Within r²SCAN, monoclinic ordered Cd0.25Hg0.25Zn0.5Te (space group Pm) (under biaxial strain of +1.2% in the (001) plane) is found to have a volume of 32.3 Å³ per atom.
trigonal ordered Mg0.25Zn0.75Se0.5Te0.5 (space group P3m1) was studied in PET-OMat-S (machine-learned potential), where its volume equals 27.7 Å³ per atom.
cubic RhV4Nb (space group F-43m) (+3% strain applied along the [001] axis) was studied in GGA-PBEsol, where its volume equals 14.0 Å³ per atom.
Within GGA-PBEsol, trigonal Po (space group P3221) is found to have a volume of 36.1 Å³ per atom. Experiment gives Po (Pm-3m) a volume of 37.43 Å³/atom (283 K, diffraction).
Within HSE, tetragonal Al6MnCa (space group P4/mmm) (remark: doubtful) is found to have a volume of 19.8 Å³ per atom.
Within GGA-PBEsol, monoclinic ordered Sn1.5SiGe0.5N4 (space group Cm) (10 GPa) is found to have a volume of 10.5 Å³ per atom.
Within r2SCAN+D3(BJ), FeV2S6 (space group C2/m) (+2% uniaxial strain along [010]) is found to have a volume of 17.0 Å³ per atom.
trigonal VMo3S3Se5 (space group P3m1) was studied in rev-vdW-DF2, where its volume equals 19.2 Å³ per atom.